Computed values

tetragonal CuGaTe₂ (P-4m2) / HSE06 hybrid DFT / calculated band gap Eg: 0.66 eV [measured: CuGaTe2 (phase not stated): band gap = 1.23 eV (298 K, direct)]
hexagonal Ca₅(AsO₄)₃(OH) (P6₃) / HSE06 hybrid DFT / calculated band gap Eg: 6.13 eV
trigonal Mg₂VO₃ (P-3m1) / HSE06 hybrid DFT / calculated band gap Eg: 3.15 eV
monoclinic Ag₂CdSnSeS₃ (Cm) / HSE06 hybrid DFT / calculated band gap Eg: 1.11 eV
Al53SbN54 (R3) / r2SCAN meta-GGA / calculated band gap Eg: 2.61 eV
rhombohedral MnSiF₆ (R-3) / HSE06 hybrid DFT / calculated band gap Eg: 6.89 eV
orthorhombic MgInCrO₄ (Imma) / HSE06 hybrid DFT / calculated band gap Eg: 4.17 eV
orthorhombic Pr₂TeO₆ (P2₁2₁2₁) / r2SCAN meta-GGA (remark: 4f levels left out) / calculated band gap Eg: 3.91 eV [measured: band gap = 3.7 eV (powder, diffuse reflectance)]
monoclinic CuAlTeS (Cc) / HSE06+D3 / calculated band gap Eg: 2.48 eV
KMgP (P4/nmm) / r2SCAN meta-GGA / calculated band gap Eg: 2.30 eV
tetragonal Cu₈Be₁₅Ga₈BTe₃₂ (P-4) / HSEsol / calculated band gap Eg: 0.00 eV
Tl2Cu2SnS4 (Ibam) / HSEsol / calculated band gap Eg: 0.98 eV [measured: band gap = 1.4 eV (powder)]